Calculated properties

According to DFT-LDA, tetragonal ordered Si0.5Sn0.5 (I-4) (+1.6% biaxial strain in the (001) plane) has a theoretical smallest direct gap of 0.453 eV.
At the PET-OMat-S (machine-learned potential) level, tetragonal As3 Cu4 K1 (P4/mmm) (remark: without LO-TO splitting) shows a highest zone-center phonon of 208 cm-1.
According to hybrid DFT (HSE06), Nb5CrN6 (C2/m) (remark: not the ground state) has a magnetic moment of 0.25 μB/atom.
At the PET-OMat-S+D3(BJ) (machine-learned potential) level, monoclinic C10H8N6 (P21) (at 0.5 GPa) (remark: doubtful: it relaxed to a cell whose proportions differ from the given one's by over 8%) shows a volume of 10.1 Å³/atom. In experiments on C10H8N6 (P21) at ambient pressure, the volume is 9.85 Å³/atom (296 K, diffraction).